r2SCAN gives a single gallium impurity atom in Ti<sub>2</sub>Si (space group I4/mcm, #140) a solution energy of Ga relative to its pure element of -1.09 eV, a ΔH<sub>sol</sub>(Ga) at saturation of 0.29 eV and a misfit volume of Ga of 3.0 Å³. r2SCAN+rVV10 gives the (111) surface plane of Mo<sub>3</sub>Zn<sub>2</sub>N (space group P4<sub>1</sub>32, #213) a surface energy σ of 2.6 J/m2. r2SCAN predicts that V<sub>2</sub>P<sub>5</sub>O<sub>16</sub> (space group P2/c, #13) (remark: the magnetic order is undecided) has a magnetic moment of 0.1 μ_B/atom. HSE06 gives CoTa2O6 (space group P42/mnm) a theoretical minimum direct energy gap of 3.91 eV. When CoTa2O6 (P42/mnm) is measured, the optical gap is 3.22 eV (taking the gap as direct, at an unstated temperature, by diffuse reflectance, on a powder). r2SCAN predicts that Bi<sub>7</sub>CrSi<sub>8</sub>O<sub>28</sub> (space group P1, #1) has a formation energy of -2.3 eV atom⁻¹. r2SCAN predicts that the (105) surface plane of Hf<sub>5</sub>MnRu<sub>4</sub> (space group P4/mmm, #123) has a work function of 4.4 eV. PBEsol gives NbNiGe (space group Pnma, #62) a magnetic moment of 0.0 μ_B/atom. r2SCAN gives Cu<sub>3</sub>Ag (space group P4/nmm, #129) a theoretical energy gap of 0.0 eV. r2SCAN predicts that YGaO<sub>3</sub> (space group R-3, #148) has a magnetic moment of 0.0 μ_B/atom. r2SCAN+rVV10 predicts that the (112) surface plane of ScRhSi (space group Pnma, #62) has a surface energy σ of 2.0 J/m2. r2SCAN gives the (10-10) surface plane of BaNi<sub>2</sub>Al<sub>9</sub> (space group P6/mmm, #191) (spin-paired calculation) a surface energy σ of 1.0 J/m2. r2SCAN predicts that the (111) surface plane of Sr<sub>13</sub>Ir<sub>2</sub> (space group P-1, #2) has a work function of 2.5 eV.